1. indium sulfide in Pbcn: a learned potential, quasi-harmonic to first order, on a structure that the potential relaxed and DFT didn't thermal expansion coefficient along the c axis at 300 K from a machine-learned potential 5.9 ppm/°C; vs lab value: In2S3 (tetragonal beta, ordered-vacancy defect spinel, I41/amd): linear thermal expansion coefficient = 6.7 10⁻⁶/K (along c, 309 to 704 K, temperature-dependent synchrotron powder XRD)
2. MgNiN in P4₂/mmc: a learned potential, quasi-harmonic to first order, on a structure that the potential relaxed and DFT didn't thermal expansion coefficient along the c axis at 300 K from a machine-learned potential 17.0 ppm/°C
3. GdCo₄B₄ in P4₂/nmc: a learned potential, quasi-harmonic to first order, on a structure that the potential relaxed and DFT didn't thermal expansion coefficient along the c axis at 300 K from a machine-learned potential 6.5 ppm/°C
4. Zr₅Sn₃ in P6₃/mcm: a learned potential, quasi-harmonic to first order, on a structure that the potential relaxed and DFT didn't thermal expansion coefficient along the c axis at 300 K from a machine-learned potential 11.7 ppm/°C
5. Ir₃In₃Pb₄ in Im3̄m: a learned potential, quasi-harmonic to first order, on a structure that the potential relaxed and DFT didn't thermal expansion coefficient along the c axis at 300 K from a machine-learned potential 11.2 ppm/°C
6. Ca₄MgRh₆Sb₆ in Im3̄m: a learned potential, quasi-harmonic to first order, on a structure that the potential relaxed and DFT didn't thermal expansion coefficient along the c axis at 300 K from a machine-learned potential 11.3 ppm/°C
7. CaGeN₂ in Pna2₁: a learned potential, quasi-harmonic to first order, on a structure that the potential relaxed and DFT didn't thermal expansion coefficient along the c axis at 300 K from a machine-learned potential 12.7 ppm/°C
8. LaTc2Si2 in I4/mmm: a learned potential, quasi-harmonic to first order, on a structure that the potential relaxed and DFT didn't thermal expansion coefficient along the c axis at 300 K from a machine-learned potential 15.9 ppm/°C